{"formula": "aluminum oxide", "sg": "Pna2_1", "xc": "r2SCAN", "remark": "without LO-TO splitting", "highest phonon wavenumber at q = 0 (without LO–TO splitting) [cm-1]": 920, "measured": "Al2O3 (corundum, R-3c): highest zone-centre phonon 751 cm⁻¹ (ceramic, Raman backscattering)"}
{"formula": "MgBe2Cl6", "sg": "C2/m", "xc": "r2SCAN+rVV10", "remark": "without LO-TO splitting", "highest phonon wavenumber at q = 0 (without LO–TO splitting) [cm-1]": 629}
{"formula": "K5HfTe3Cl3", "sg": "P2_1/m", "xc": "r2SCAN+rVV10", "remark": "without LO-TO splitting", "highest phonon wavenumber at q = 0 (without LO–TO splitting) [cm-1]": 176}
{"formula": "MgCN2", "sg": "P63/mmc", "xc": "r2SCAN", "remark": "without LO-TO splitting", "highest phonon wavenumber at q = 0 (without LO–TO splitting) [cm-1]": 2286}
{"formula": "Mg9Se8Br2", "sg": "R-3m", "xc": "r2SCAN+rVV10", "remark": "without LO-TO splitting", "highest phonon wavenumber at q = 0 (without LO–TO splitting) [cm-1]": 337}
{"formula": "NaLiBeF4", "sg": "Pnma", "xc": "r2SCAN", "remark": "without LO-TO splitting", "highest phonon wavenumber at q = 0 (without LO–TO splitting) [cm-1]": 891}
{"formula": "Ra2PbF6", "sg": "Fmm2", "xc": "r2SCAN", "remark": "without LO-TO splitting", "highest phonon wavenumber at q = 0 (without LO–TO splitting) [cm-1]": 326}
{"formula": "Ba3Ti3O6(BO3)2", "sg": "P31m", "xc": "r2SCAN", "remark": "without LO-TO splitting", "highest phonon wavenumber at q = 0 (without LO–TO splitting) [cm-1]": 1326}
{"formula": "InPS4", "sg": "I-4", "xc": "r2SCAN+rVV10", "remark": "without LO-TO splitting", "highest phonon wavenumber at q = 0 (without LO–TO splitting) [cm-1]": 550}
{"formula": "NbVO5", "sg": "Pna2_1", "xc": "r2SCAN", "remark": "without LO-TO splitting", "highest phonon wavenumber at q = 0 (without LO–TO splitting) [cm-1]": 1044}
{"formula": "Be2Os(CN)6", "sg": "P-3m1", "xc": "r2SCAN+rVV10", "remark": "without LO-TO splitting", "highest phonon wavenumber at q = 0 (without LO–TO splitting) [cm-1]": 2262}
{"formula": "NaLi3Zr2N4", "sg": "P3m1", "xc": "r2SCAN", "remark": "without LO-TO splitting", "highest phonon wavenumber at q = 0 (without LO–TO splitting) [cm-1]": 659}